According to r2SCAN+rVV10, Ni11Ge2Se4 [P4mm] has a shear modulus of 49 GPa and a Young's modulus of 124 GPa. According to r²SCAN, a neutral Ag monovacancy in Ag3TaTe4 [P-43m] has a change of the net moment by a vacancy of 0.00 μB. According to HSE06, hexaiodobenzene (C6I6) has a theoretical least direct gap of 2.11 eV. According to HSE06, CsPaO3 [Pm-3m] has a theoretical band gap of 4.80 eV. At the HSE06 level, K2ZnGeSe4 [I-42m] shows a theoretical least direct gap of 2.87 eV and a theoretical band gap with spin-orbit coupling of 2.51 eV. According to r²SCAN, an interstitial Co atom in akimotoite (magnesium metasilicate) [R-3] has a volume that one added Co atom takes up of 17.7 Å³ and a change of the cell's net moment with one Co atom added of 1 μB. At the r²SCAN level, La2SnTe(101) [I41/amd] shows a surface energy of 0.70 J/m2. According to r2SCAN, with faces that a learned potential relaxed and DFT didn't, Fe2Co2Al7 [I4/mmm] has a formation energy of a 5 nm particle, from slabs that a learned potential relaxed and DFT didn't of -0.147 eV per atom. At the RPBE level, the (110) surface of B2 ScCu [Pm-3m] shows an adsorption energy of whole O2 in RPBE of -4.02 eV. According to r²SCAN, KMo3Se3 [P63/m] has an energy of formation of -0.84 eV/atom. At the GGA-PBEsol level, NbCoB2 [Pnma] shows a bulk modulus of 301 GPa. At the RPBE level, molybdenum iron boride(201) [P4/mbm] shows an adsorption energy of H by RPBE of -0.68 eV, an adsorption energy of OH by RPBE of -0.684 eV and an adsorption energy of H less that of OH by RPBE of 0.01 eV. At the r²SCAN level, Zr36Pb12SiO12 [P1] (non-spin-polarized) shows a density of 8.68 g/cm³, a cohesive energy of 5.79 eV/atom and a states at Fermi level of 0.602 per eV per atom. According to r²SCAN, L12 La3In [Pm-3m] has a bulk modulus of 36 GPa. According to r²SCAN, calcium hexafluorosilicate [Fm-3m] has an energy of formation of -3.77 eV/atom. In the lab, CaSiF6 (tetragonal) shows a formation enthalpy of -2824 kJ/mol (298.15 K). At the HSE06 level, Bi3ScSe6 [P21/m] shows a theoretical least direct gap of 1.43 eV. According to r²SCAN, Y3NTe3 [P21/c] (remark: another defect is cheaper) has an energy of the cheapest swap of two unlike atoms of 5.63 eV. According to r2SCAN+rVV10, against HSE06's band edges, a Sb substitutional on Te in CdZnTe2 [I-42d] has a defect's acceptor level, above the valence-band top of 0.42 eV and a defect's deepest level, from the nearer band edge of 0.42 eV. According to r2SCAN+U, Li4Ni3Ti3Sb2O16 [Cm] has a volume of 10.4 Å³/atom. According to r2SCAN+rVV10, TiMoTc(130) [Cmcm] has a work function of 3.92 eV. At the r²SCAN level, Zr6ZnIn5 [Cmmm] shows a volume of 21.4 Å³/atom. According to r2SCAN+rVV10, YTa3N6 [P21/m] has an elongation of the equilibrium shape of 1, a flatness of the equilibrium shape of 1.27, a share of the equilibrium shape on its main form of face of 29 %, a mean surface energy of the equilibrium shape of 1.728 J/m², a formation energy of a 5 nm particle of -1.290 eV per atom and a sphericity of the equilibrium shape of 0.90. According to HSE06 with spin-orbit coupling, barium orthovanadate [R-3m] has an excess of the least direct gap over the band gap by HSE06 with spin-orbit coupling of 0.18 eV and a narrowing of HSE06's band gap by spin-orbit coupling of 0.01 eV. At the band alignment (HSE06, as a correction to r2SCAN+rVV10) level, columbite magnesium niobate(010) (remark: about 0.7 eV more on a face of like energy) shows a margin for making hydrogen at pH 7 by HSE06 of 0.68 eV and a limiting margin for splitting neutral water by HSE06 at the most stable face of 0.68 eV. According to r2SCAN+rVV10, wurtzite-stannite Cu2HgSiS4 has a volume of 18.9 Å³/atom. At the r2SCAN, Reuss's bound at 300 K level, Ti4CN3 [R-3m] shows a Reuss bulk modulus at 300 K by r2SCAN of 275.6 GPa. At the GGA-PBEsol level, Hf2VAl3 [R-3m] shows a shear modulus of 98 GPa and a Young's modulus of 235 GPa. At the r²SCAN level, Fe5Ga3Ge2 [C2/m] shows a density of 8.02 g/cm³, an energy above competing phases of 167 meV/atom, a cohesive energy of 3.89 eV/atom and a states at Fermi level of 0.48 per eV per atom. At the r2SCAN with independent particles and HSE06's gap, where absorption reaches 1 per μm level, Mg3SeS2 [Cmc21] (gap: HSE06, wavelength: 589, thickness: 500) shows a photon energy at which absorption reaches 1 per μm of 4.25 eV. According to HSE06, PrB2O4Cl [P-1] has a volume of 13.3 Å³/atom. Measurements on it find a volume of 13.12 Å³/atom (diffraction). According to HSE06, K2Sc2Bi2S [I4/mmm] has a theoretical band gap of 0.00 eV. At the r²SCAN level, the (010) surface of Ti3S [Cmcm] shows a surface energy of 1.74 J/m2.